Task: estimate the r²SCAN result for CeB₂(202̄1) surface in #191.
Answer: surface formation energy 1.9 J m-2

Q: What does r²SCAN give for Nb2Se in P4/nmm?
A: The V/N is 20 Å³ per atom.
As measured, Nb2Se (C2/m) has a volume of 18.51 Å³/atom (diffraction).

Q: What does r2SCAN+U give for LiMg₂AlV₄O₈ in #122?
A: The maximum local magnetic moment is 2.18 μB, the saturation magnetization is 0.00 T and the energy gain of the FM state over the most stable alternative spin configuration is -251 meV per magnetic atom.

Task: estimate the r²SCAN result for Mg₂CoNi₃(101̄2) surface in #194.
Answer: surface formation energy 1.8 J m-2